Calculated properties

Within revPBE, Mo2Si (space group I4/mcm) is found to have a density of states within about 0.2 eV of the Fermi level of 0.747 states/eV per atom. ordered Sn<sub>0.5</sub>Si<sub>0.5</sub>O<sub>2</sub> (space group C2, #5) (+3% biaxial strain in the (100) plane) was studied in HSE06@PBE, where its calculated band gap equals 3.96 eV. Within r²SCAN, Li2O (space group Fm-3m) (+1.2% biaxial strain in the (110) plane) (remark: doubtful; without LO-TO splitting) is found to have a highest zone-center phonon frequency of 619 cm⁻¹. Measurements on unstrained Li2O (antifluorite, Fm-3m) find a highest zone-centre phonon of 520 cm⁻¹ (powder, Raman spectroscopy). Within PBEsol+U, ordered Ca<sub>0.5</sub>Ba<sub>0.5</sub>TiO<sub>3</sub> (space group P4/mmm, #123) (on the lattice of CaPbTi2O6) (remark: doubtful) is found to have a hole mass (harmonic mean over directions) of 1.112 m_e. KSrCO<sub>3</sub>F (space group P-6m2, #187) (+3% uniaxial strain along [0001]) was studied in DFT-LDA (remark: doubtful), where its hole mass (harmonic mean over directions) equals 1.587 m_e. Within GGA-PBE, Mn<sub>2</sub>ZrSnO<sub>6</sub> (space group R3, #146) is found to have a largest spin moment on one atom of 4.242 μB. Within GGA-PBE, PbZnSSe (space group R3m, #160) is found to have a mean electron effective mass of 0.29 electron masses. LaLuAl<sub>2</sub>O<sub>6</sub> (space group I-42m, #121) (+2% uniaxial strain along [110]) was studied in GGA-PBE, where its mean electron effective mass equals 0.76 electron masses. Within GGA-PBE, TiPtTe<sub>4</sub> (space group P2/m, #10) (at 2 GPa) is found to have a net magnetic moment of 0.00 μB per atom. Within GGA-PBE, ordered Sc<sub>0.25</sub>Ga<sub>0.25</sub>Al<sub>0.5</sub>N (space group P3m1, #156) is found to have an elastic constant C13 of 100.9 GPa, an elastic constant C33 of 299.4 GPa, an elastic constant C44 of 61.77 GPa, a Poisson's ratio (Hill average) of 0.293, a longitudinal speed of sound in a polycrystal of 8.405 km/s and a transverse speed of sound in a polycrystal of 4.548 km/s. Pd<sub>3</sub>Co<sub>5</sub>Si<sub>8</sub> (space group Cm, #8) (+3% uniaxial strain along [100]) was studied in r²SCAN, where its density of states within about 0.4 eV of the Fermi level equals 0.260 states/eV per atom, its energy relative to the unstrained cell equals 7.030 meV/atom and its uniaxial stress, positive in tension equals 6.064 GPa. Within DFT-LDA, β-Zn<sub>2</sub>V<sub>2</sub>O<sub>7</sub> (space group C2/m, #12) (remark: doubtful) is found to have a mean electron effective mass of 1.30 electron masses. Within GGA-PBEsol, AlCu (space group P-6m2, #187) (+1% uniaxial strain along [1-100]) is found to have a calculated band gap of 0.00 eV. Experiment gives unstrained AlCu (C2/m) a band gap of 0 eV (metallic, no gap). CsLiSnN<sub>2</sub> (space group P-4m2, #115) was studied in PBEsol+D3(BJ), where its mean electron effective mass equals 0.21 electron masses. MgCl2 (space group P63/mmc) was studied in GW (G₀W₀@PBE), where its calculated band gap equals 6.40 eV. Measurements on MgCl2 (R-3m) find a band gap of 9.2 eV. Within GGA-PBEsol, Mg<sub>2</sub>ZnO<sub>3</sub> (space group P-3m1, #164) is found to have a static dielectric constant of 13.9.